Computed values

r²SCAN gives Al1 Cs1 O4 Si1 in #173 a mass per unit volume of 3.681 g/cc, an average nearest-neighbor distance of 1.857 Å, a lattice parameter along the a axis of 5.455 Å, a c-axis lattice parameter of 8.820 Å and an average nearest-neighbor distance at the 9-coordinate Cs site of 3.255 Å.
PET-OMat-S (machine-learned potential) predicts that ZrTi4N5 in R-3m (-1% uniaxial strain along [0001]) has a ΔE vs. the undeformed cell of 1.010 meV atom⁻¹ and a longitudinal stress in uniaxial tension (+) or compression (−) of -3.196 GPa.
GGA-PBEsol gives Nb1 O8 Ta1 Y2 in #5 a directionally averaged hole effective mass (harmonic mean) of 1.820 m_0.
revPBE predicts that cubic LaH$_{3}$ (+1% uniaxial strain along [110], other dimensions held) has a ΔE vs. the undeformed cell of 0.535 meV atom⁻¹ and a longitudinal stress in uniaxial tension (+) or compression (−) of 1.533 GPa.
GGA-PBE predicts that HfTiN2 in Pmmn (at 3 GPa) has a V/N of 11 Å3/atom.
revPBE gives a sheet of WS2 (+3% biaxial strain in its plane) a calculated energy gap of 1.1 eV.
GGA-PBEsol gives Nb2CN in Cmmm a mean density of states in a window of roughly ±0.4 eV centred on E$_{F}$ of 0.397 states/eV per atom.
WC predicts that Fe1 Ni3 Zr2 in #166 has a mean density of states in a window of roughly ±0.2 eV centred on E$_{F}$ of 1.101 states/eV per atom, a spin polarization P close to the Fermi level of -30.78 % and a highest spin magnetic moment among all atomic sites of 0.986 Bohr magnetons.
LDA predicts that Cd1 S2 Zn1 in #187 (remark: doubtful: it includes the strain energy of another functional's geometry) has a heat of formation of -0.4 eV atom⁻¹.
WC gives PbGeSi4N8 in R3m (remark: doubtful: it includes the strain energy of another functional's geometry) a heat of formation of -0.4 eV atom⁻¹.
GGA-PBE gives rock-salt ScN in #225 (-1.2% uniaxial strain along [110]) a calculated energy gap of 0.0 eV. Experiment gives unstrained ScN (Fm-3m) a band gap of 0.9 eV.
rev-vdW-DF2 gives Br2 Cr1 in #164 a magnetic moment of 1.3 μ_B/atom.
GGA-PBE gives B2 WMo a V/N of 16 Å3/atom.
GGA-PBEsol predicts that Ga2 N5 Sc3 in #139 has a calculated smallest valence-to-conduction band gap at the same k-point of 0.380 eV.
PET-MAD-S 1.6 (machine-learned potential) gives N8 Pb3 Si3 in #6 a V/N of 14 Å3/atom.
HSE06@PBE gives Ag1 Nb1 O3 in #63 (-0.5% uniaxial strain along [001]) a calculated smallest valence-to-conduction band gap at the same k-point of 2.884 eV. As measured, Ag1 Nb1 O3 (Pbcm) has an optical gap of 2.8 eV (roughly, at an unstated temperature, by optical absorption, on a polycrystal).
LDA gives hexagonal La$_{2}$O$_{3}$ in #164 (-0.8% biaxial strain in the (0001) plane) a calculated smallest valence-to-conduction band gap at the same k-point of 3.809 eV. As measured, La2O3 (C-form, Ia-3) has an optical gap of 5.6 eV (film, onset of strong absorption, UV absorption edge).
PBE+D3(BJ) predicts that F3 Li2 Na1 in #71 (at 1.5 GPa) has a calculated smallest valence-to-conduction band gap at the same k-point of 7.821 eV.
WC gives SnBi in I-4m2 a mean density of states in a window of roughly ±0.2 eV centred on E$_{F}$ of 0.540 states/eV per atom and an average electron speed at the Fermi level of 10.52 10⁵ m/s.
SevenNet-l3i5 (machine-learned potential) gives Al2 Mg3 O6 in #160 a Voigt–Reuss–Hill shear modulus of 53.59 GPa, a Young's modulus (Voigt–Reuss–Hill average) of 144.2 GPa, an elastic tensor component C$_{11}$ of 230.1 GPa, an elastic tensor component C$_{12}$ of 146.9 GPa, an elastic tensor component C$_{13}$ of 91.97 GPa and an elastic tensor component C$_{33}$ of 276.3 GPa.
WC predicts that CuAu-ordered InGaSb$_{2}$ has a V/N of 32 Å3/atom.
SCAN gives trigonal Li$_{2}$ZrF$_{6}$ (+0.5% biaxial strain in the (0001) plane) (remark: doubtful) an electron band mass of 4.48 m_0.
GGA-PBEsol predicts that As2 Be2 Ca1 in #164 (-1% uniaxial strain along [0001]) has a calculated energy gap of 0.6 eV.
HSE06@PBE gives Mo1 S2 Se2 W1 in #187 a calculated energy gap of 1.2 eV. In experiments on Mo1 S2 Se2 W1 (alloy, P63/mmc), the optical gap is 1.74 eV (nanostructure, UV-Vis absorbance).
LDA predicts that Bi1 Sb1 Te3 in #12 has a V/N of 31 Å3/atom.
GGA-PBE gives Hf1 Mn1 O6 Sr2 in #123 (on the lattice of Sr2HfTiO6) (remark: doubtful) a mean density of states in a window of roughly ±0.2 eV centred on E$_{F}$ of 0.183 states/eV per atom and a spin polarization P close to the Fermi level of 37.37 %.
GGA-PBE predicts that Ga2AlN2As in P3m1 (+1.2% uniaxial strain along [11-20]) has a mean density of states in a window of roughly ±0.2 eV centred on E$_{F}$ of 0.144 states/eV per atom, a ΔE vs. the undeformed cell of 0.574 meV atom⁻¹ and a longitudinal stress in uniaxial tension (+) or compression (−) of 1.391 GPa.
rigid-ion Morse (force field) gives ZrO2 in Pca21 (-2.4% uniaxial strain along [100]) a ΔE vs. the undeformed cell of 8.812 meV atom⁻¹ and a longitudinal stress in uniaxial tension (+) or compression (−) of -10.40 GPa.
GGA-PBE predicts that S2 Sn1 Te2 W1 in #44 (-1% biaxial strain in the (100) plane) has a mean density of states in a window of roughly ±0.4 eV centred on E$_{F}$ of 0.442 states/eV per atom.
GGA-PBEsol predicts that Pt2Bi3 in P63/mmc (remark: without LO-TO splitting) has a highest optical phonon frequency at Γ of 129 cm^-1.
GGA-PBE predicts that Hf1 O6 Si2 in #5 has a V/N of 16 Å3/atom.
HSE06@PBE predicts that S1 Sb2 Te2 in #160 (+1% biaxial strain in the (0001) plane, other dimensions held) has a calculated smallest valence-to-conduction band gap at the same k-point of 0.656 eV.